{"compound": "CuRh5", "space_group": "P4/mmm, no. 123", "system": "at p = 8 GPa", "method": "DFT (r2SCAN)", "lattice constant a [angstrom]": 2.666, "c-axis length [angstrom]": 10.99, "D_calc [g/cm^3]": 12.29, "average nearest-neighbor distance [angstrom]": 2.613, "distance from copper to the closest atom in its first coordination shell [angstrom]": 2.581, "longest Cu–X distance (X = first-shell neighbor) [angstrom]": 2.666}
{"compound": "LaSiZn", "space_group": "I41md, no. 109", "method": "DFT (r2SCAN)", "lattice constant a [angstrom]": 4.289, "c-axis length [angstrom]": 14.67, "D_calc [g/cm^3]": 5.719, "average nearest-neighbor distance [angstrom]": 2.710}
{"compound": "delta′-NTi2", "system": "-1% (001) biaxial strain", "observed": "unstrained NTi2 (P42/mnm): density 4.91 g/cm³ (X-ray density); unstrained NTi2 (tetragonal ordered, I41/amd): a = 4.226, c = 8.452 Å (annealed at 800 K)", "method": "DFT (r2SCAN)", "lattice constant a [angstrom]": 4.087, "c-axis length [angstrom]": 8.905, "D_calc [g/cm^3]": 4.900, "average nearest-neighbor distance [angstrom]": 2.051, "distance from nitrogen to the closest atom in its first coordination shell [angstrom]": 2.051, "longest N–X distance (X = first-shell neighbor) [angstrom]": 2.055}
{"compound": "B20-type GeMn", "observed": "a = 4.797 Å (cubic B20 (FeSi type), single crystal X-ray diffraction)", "method": "DFT (r2SCAN)", "lattice constant a [angstrom]": 4.800, "D_calc [g/cm^3]": 7.663, "average nearest-neighbor distance [angstrom]": 2.457}
{"compound": "Mn2FeSn3", "space_group": "Cmmm", "method": "DFT-PBEsol", "lattice constant a [angstrom]": 5.289, "b lattice parameter [angstrom]": 9.070, "c-axis length [angstrom]": 4.395, "D_calc [g/cm^3]": 8.221, "average nearest-neighbor distance [angstrom]": 2.639}
{"compound": "CaSnTe2", "space_group": "P4/mmm, no. 123", "method": "hybrid DFT (HSE06)", "lattice constant a [angstrom]": 4.507, "c-axis length [angstrom]": 6.383, "D_calc [g/cm^3]": 5.301, "average nearest-neighbor distance [angstrom]": 3.187}
{"compound": "Ba4SrAu2S7O", "space_group": "Cm", "system": "-1.5% biaxial strain in the (100) plane", "method": "hybrid DFT (HSE06)", "lattice constant a [angstrom]": 12.78, "b lattice parameter [angstrom]": 9.507, "c-axis length [angstrom]": 7.991, "D_calc [g/cm^3]": 5.388, "average nearest-neighbor distance [angstrom]": 2.499, "distance from barium to the closest atom in its first coordination shell [angstrom]": 2.587}
{"compound": "ordered Cs0.5Rb0.5AuTeSe2", "space_group": "C2, no. 5", "method": "DFT (r2SCAN)", "lattice constant a [angstrom]": 6.907, "b lattice parameter [angstrom]": 12.91, "c-axis length [angstrom]": 7.898, "D_calc [g/cm^3]": 5.736, "average nearest-neighbor distance [angstrom]": 2.682, "β angle of the conventional unit cell [°]": 103.4}
{"compound": "Nb2NiSi2", "space_group": "Immm, no. 71", "method": "DFT (r2SCAN)", "lattice constant a [angstrom]": 3.627, "b lattice parameter [angstrom]": 5.038, "c-axis length [angstrom]": 7.734, "D_calc [g/cm^3]": 7.066, "average nearest-neighbor distance [angstrom]": 2.415}
{"compound": "CrTi2", "space_group": "Cmcm, no. 63", "system": "at p = 4 GPa", "method": "DFT (r2SCAN)", "lattice constant a [angstrom]": 3.045, "b lattice parameter [angstrom]": 12.69, "c-axis length [angstrom]": 4.549, "D_calc [g/cm^3]": 5.582, "average nearest-neighbor distance [angstrom]": 2.438, "distance from titanium to the closest atom in its first coordination shell [angstrom]": 2.431}
{"compound": "CN3NbW3", "space_group": "P3m1, no. 156", "method": "DFT (r2SCAN)", "lattice constant a [angstrom]": 2.903, "c-axis length [angstrom]": 11.45, "D_calc [g/cm^3]": 13.88, "average nearest-neighbor distance [angstrom]": 2.181}
{"compound": "BaSrMgWO6", "space_group": "F-43m", "system": "at 2.5 GPa", "method": "DFT (r2SCAN)", "lattice constant a [angstrom]": 7.977, "D_calc [g/cm^3]": 6.923, "average nearest-neighbor distance [angstrom]": 2.118, "distance from magnesium to the closest atom in its first coordination shell [angstrom]": 2.063, "longest Mg–X distance (X = first-shell neighbor) [angstrom]": 2.063, "ΔV/V_0 [%]": -1.680}